Crystal  Space group  Case  Functional  Remark  Mean atomic volume [Å³ per atom]  experiment
Hf  Fm-3m  -  LDA  -  20.8  Hf (P63/mmc): volume = 22.38 Å³/atom (diffraction)
β-AgI  -  under 2 GPa pressure  PBE  -  34.1  AgI (P63mc) at ambient pressure: volume = 34.03 Å³/atom (diffraction)
antifluorite Li2S  -  -3% [111] uniaxial strain  PBEsol  doubtful  14.8  unstrained Li2S (Fm-3m): volume = 15.62 Å³/atom (diffraction)
zinc-blende ZnSe  F-43m  -2.4% biaxial strain in the (001) plane  rSCAN  -  22.1  unstrained ZnSe (F-43m): volume = 22.76 Å³/atom (diffraction)
cristobalite-type BPO4  I-4  -  rVV10  -  10.6  volume = 10.38 Å³/atom (diffraction)
double perovskite Ba2MgWO6  -  -  PET-OMAD-S+D3(BJ) (machine-learned potential)  -  12.9  volume = 13.32 Å³/atom (diffraction)
Li2CuSb  F-43m  +2% uniaxial strain along [111]  PBEsol  -  15.5  -
BaAlSiH  P3m1  -  PBEsol  -  20.3  -
NaAlSi  P4/nmm  -  PBEsol  -  20.5  volume = 21.03 Å³/atom (diffraction)
SiSn  P63mc  -  PBEsol  -  26.9  -
NaNCO  R3m  under 4 GPa pressure  WC  -  12.8  NaNCO (R3m) at ambient pressure: volume = 13.93 Å³/atom (diffraction)
Ru2AlSi  P4/mmm  superlattice with a 1 + 1 repeat  PBEsol  -  12.7  -
L12 YIn3  -  -  PET-OMAD-S (machine-learned potential)  -  23.8  volume = 24.33 Å³/atom (diffraction)
TiTaGe2  P4/mmm  -  PBEsol  -  17.2  -
BaBi3  Pm-3m  -  PBEsol  -  32.4  -
wurtzite BP  -  -  LDA  -  11.3  BP (F-43m): volume = 11.77 Å³/atom (diffraction)
cooperite (PtS)  -  under 5 GPa pressure  PBE  -  18.3  PtS (P42/mmc) at ambient pressure: volume = 18.36 Å³/atom (diffraction)
L21-TiNi2Al  -  -  PBEsol  -  12.4  -
B1 SrSe  -  -  LAK  -  31.6  volume = 30.23 Å³/atom (diffraction)
B1 TiC  -  -  LDA  -  9.6  volume = 10.13 Å³/atom (diffraction)
YGaN2  P-4m2  -3% biaxial strain in the (001) plane  PBEsol  -  14.1  -
3R-CuAlO2  -  under 4 GPa pressure  PET-OMAD-S (machine-learned potential)  -  9.7  CuAlO2 (R-3m) at ambient pressure: volume = 10.04 Å³/atom (diffraction)
diamond (C)  -  (001) plane strained biaxially by +0.8%  PBE  -  5.8  unstrained C (Fd-3m): volume = 5.67 Å³/atom (283 K, diffraction)
Hf2CP  R3m  -  SevenNet-0 (machine-learned potential)  -  19.3  -
GaAl2As2Sb  I-4m2  -  PBEsol  -  24.9  -
AlSb  -  -  PBEsol+D3(BJ)  -  28.3  volume = 28.86 Å³/atom (diffraction)
Ga2AlP3  Imm2  -  PBEsol  -  20.2  -
GaAlP2  P-4m2  -  PBE  -  21.1  -
cubic BaF2  Fm-3m  (111) plane strained biaxially by -1%  WC  -  19.4  unstrained BaF2 (Fm-3m): volume = 19.86 Å³/atom (diffraction)
rock-salt ZrC  Fm-3m  -1.5% uniaxial strain along [110]  MACE-MPA-0 (machine-learned potential)  -  13.1  unstrained ZrC (Fm-3m): volume = 12.98 Å³/atom (298 K, diffraction)
AlN  -  (0001) plane strained biaxially by -2%  LDA  -  9.8  unstrained AlN (P63mc): volume = 10.43 Å³/atom (diffraction)
LiBGeO4  I-4  -  PET-OMat-S+D3(BJ) (machine-learned potential)  -  10.1  volume = 9.99 Å³/atom (diffraction)